Calculated properties

Crystal & Symmetry & Case & Method & Remark & Result & experimental value \\
\hline
zinc-blende Si₀.₅Ge₀.₅ & - & (1 1 0) surface, 9.8 Å slab, dangling bonds saturated with H & HSE06@PBE & - & electron affinity 3.2 eV & - \\
TiSSe & - & As substituting for S in a sheet, As doping level: 14.3% & GGA-PBE & - & work function 5.7 eV & - \\
r-Al₂Ti & - & (0 0 1) surface, d_slab = 18.1 Å & PET-OMat-S (machine-learned potential) & - & surface energy 1.5 J/m2 & - \\
BiAsO4 & I41/a & (001) surface, 11.6 Å film & HSE & - & calculated band gap 3.9 eV & - \\
ordered AgBr₀.₅I₀.₅ & C2/m & (1 0 0) surface, d_slab = 19.2 Å & GGA-PBE & doubtful: the cells may differ in a second way, such as a distortion that only some of them made, so their differences needn't come from the stated change & calculated band gap 0.8 eV & - \\
ordered GeS₀.₅Se₀.₅ & Pmc2₁ & sheet, layer number N = 1 & GGA-PBEsol & - & electron affinity 3.5 eV & - \\
wurtzite GaP & - & - & GGA-PBE & doubtful & mean electronic relative permittivity 10.34; long-wavelength refractive index (mean over directions) 3.216 & GaP (F-43m): electronic permittivity 8.9 (far-infrared ellipsometry), refractive index 3.31 \\
SnHfSe₄ & P2/m & - & PBE+D3(BJ) & - & bulk modulus 35 GPa & - \\
tetragonal ZrO₂ & - & (1 0 0) surface, d_slab = 5.4 Å & HSE & - & electron affinity 1.8 eV & ZrO2 (phase not stated): electron affinity 2.5 eV \\
NbTiSi₄ & F222 & (1 1 0) surface, d_slab = 6.2 Å & GGA-PBE & doubtful: it includes the strain energy of another functional's geometry & surface energy 2.5 J/m2 & - \\
rock-salt ScN & Fm-3m & (110) surface, 16.0 Å film & GGA-PBEsol & doubtful & work function 3.3 eV & - \\
cuprite (Cu₂O) & - & neutral interstitial F, supercell size: 24 atoms, chemical potential limit: O-rich & GGA-PBEsol & - & formation energy -1.7 eV & - \\